EuCo4As3 (P4/mmm) by PBEsol -> net spin moment 0.87 Bohr magnetons per atom
Fe (Fm-3m), spins up-up-down-down by r²SCAN (remark: doubtful) -> volume 11.6 Å³/atom; vs lab value: Fe (Im-3m): volume = 11.70 Å³/atom (8 K, diffraction)
trigonal intermetallic CoCu₃Al₆ (#156) by WC (remark: doubtful: it includes the strain energy of another functional's geometry) -> formation energy from the elements -0.32 eV per atom
monoclinic intermetallic Fe₁₀CoPd (#12), uniaxial strain ε = -2% along [010] by r²SCAN -> lattice parameter along the a axis 8.309 Å, b 5.635 Å, unit cell dimension c 6.498 Å, volumetric mass density 8.342 g/cc, average nearest-neighbor distance 2.463 Å, shortest Fe nearest-neighbour distance 2.438 Å
monoclinic Ti₃Te₄ (titanium telluride) (#12), in the Ga₃Te₄ lattice by PBEsol -> net spin moment 0.55 Bohr magnetons per atom
trigonal PbSiP₂ (#156), -4.5% (0001) biaxial strain, out-of-plane dimension fixed by LDA -> average DOS within approximately ±0.2 eV of the Fermi level 0.318 states/eV per atom, ⟨vF⟩ 3.605 10⁵ m/s
tetragonal Y₂Pt₂O₅ (yttrium platinum oxide) (#84) by PET-OMat-S (machine-learned potential) (remark: without LO-TO splitting) -> ω_max(Γ) 617 1/cm
rhombohedral Sc₅CuSe₆S₂ (#160), -1% biaxial strain parallel to (0001) by PBEsol -> strain-induced change in total energy 1.514 meV per atom, mean in-plane stress σ∥ (positive = tensile) -1.006 GPa
orthorhombic intermetallic LaAg₄In (#65) by PET-OMat-S (machine-learned potential) -> volume 22.5 Å³/atom
MoInO2 (R-3m) by r²SCAN -> volumetric mass density 7.747 g/cc, average nearest-neighbor distance 2.163 Å, lattice parameter along the a axis 2.883 Å, unit cell dimension c 21.69 Å, average distance from the In site to its 2 nearest neighbors 2.312 Å
tetragonal intermetallic Co₄AgRu₅ (#123) by r²SCAN (remark: doubtful) -> net spin moment 0.94 Bohr magnetons per atom
HfNbS4 (P-3m1) by SCAN -> average DOS within approximately ±0.4 eV of the Fermi level 0.350 states/eV per atom